First-principles data

[DFT-PBEsol] pyrochlore Bi2Ru2O7: volume = 12.2 Å³/atom
[DFT-r2SCAN] Cr1 I3 Rb1 in Pnma, No. 62: volume = 37.0 Å³/atom; vs experiment: Cr1 I3 Rb1 (C2): volume = 37.65 Å³/atom (diffraction)
[DFT-PBE] double perovskite Ca2CrSbO6: formation energy = -2.25 eV/atom
[DFT-PBE] Y5Au2Sb in I4/mcm: volume = 26.8 Å³/atom
[DFT-r2SCAN] Ca1 Cu2 F7 in C2/c, No. 15: density = 3.63 g/cm³, energy above competing phases = 32 meV/atom, cohesive energy = 4.07 eV/atom, states at Fermi level = 0.14 per eV per atom
[DFT-r2SCAN] B1 Gd1 Ir5 Mg3 in P2/m, No. 10: formation energy = -0.45 eV/atom
[DFT-r2SCAN] Co4 Si2 Ti1 V1 in P4/mmm, No. 123: density = 7.10 g/cm³, energy above competing phases = -2 meV/atom, cohesive energy = 5.28 eV/atom, states at Fermi level = 0.30 per eV per atom
[DFT-r2SCAN] Ga1 Li1 O6 Si2 in Pma2, No. 28: density = 2.92 g/cm³, energy above competing phases = 29 meV/atom, cohesive energy = 5.78 eV/atom
[DFT-HSE06] LiSrBi in Pnma: volume = 28.9 Å³/atom
[DFT (LDA)] Ge1 In2 Na2 S6 in I-42d, No. 122, compare: mixture: volume in LDA = 25.01 Å³ per atom, formation energy in LDA = -0.724 eV per atom; vs experiment: Ge1 In2 Na2 S6 (Cc): volume = 25.07 Å³/atom (293 K, diffraction)
[DFT-r2SCAN] H2 Ni1 Pd1 in P4/mmm, No. 123: volume = 7.5 Å³/atom
[DFT-r2SCAN] La2AsH3 in P-3m1: volume = 16.9 Å³/atom
[DFT-PBE] Cs2MnAuCl6 in I4/mmm: net magnetic moment = 0.40 μB/atom
[DFT-r2SCAN] As2 Ba1 Sn2 in P-3m1, No. 164: formation energy = -0.59 eV/atom
[DFT-PBE] Ba2 In1 K1 Te4 in I-42m, No. 121: formation energy = -1.21 eV/atom
[r2SCAN+rVV10] F4 Hg1 O1 Ta1 in C2, No. 5: density = 7.83 g/cm³, cohesive energy = 5.05 eV/atom
[DFT-PBE] C1 Si1 in Cm, No. 8: net magnetic moment = 0.00 μB/atom
[r2SCAN+rVV10] Be10 C7 W2 in R-3m, No. 166: formation energy = -0.24 eV/atom
[r2SCAN+U] MnFe2O2F4 in Pnnm: density = 4.36 g/cm³, energy above competing phases = 14 meV/atom
[r2SCAN+rVV10] Bi25 Cl27 O24 in Pm, No. 6, no spin: shear modulus = 19.5 GPa, Young's modulus = 48.3 GPa
[DFT-r2SCAN] Al1 F6 Na1 Tl2 in Fm-3m, No. 225: volume = 14.3 Å³/atom
[r2SCAN+U+rVV10] Cr1 Na1 O4 P1 in I-4, No. 82 (remark: the magnetic order is undecided): net magnetic moment = 0.57 μB/atom
[DFT-PBE] Ba2CaPbH2 in Cmcm: net magnetic moment = 0.00 μB/atom
[DFT-HSE06] Cs1 H3 Mg1 in R-3m, No. 166: calculated band gap = 3.67 eV